Simulation summary

orthorhombic B₃PN₂ (Cmcm) by vdW-DF (remark: doubtful: it includes the strain energy of another functional's geometry) → enthalpy of mixing ΔH_mix from the P63/mmc end members BN and BP 249.1 meV/atom
tetragonal SrCuRhSb₂ (P4/nmm) by PBEsol+DMFT → largest local d moment surviving at long times in the paramagnet 0.062 μB, maximum instantaneous local moment of a d shell 1.101 μB, quasiparticle mass enhancement 1.046
monoclinic Si₅C (P2/m), neutral silicon interstitial (Siᵢ), 24-atom simulation cell, Si-rich chemical potentials by r2SCAN meta-GGA → defect formation enthalpy ΔHf 1.5 eV
rhombohedral CdSnO₃ (R3c), (11-20) surface, film thickness 8.3 Å by HSE06 hybrid DFT → calculated minimum direct band gap 2.223 eV; vs expt.: bulk CdSnO3 (Pnma): band gap 3.0 eV (powder)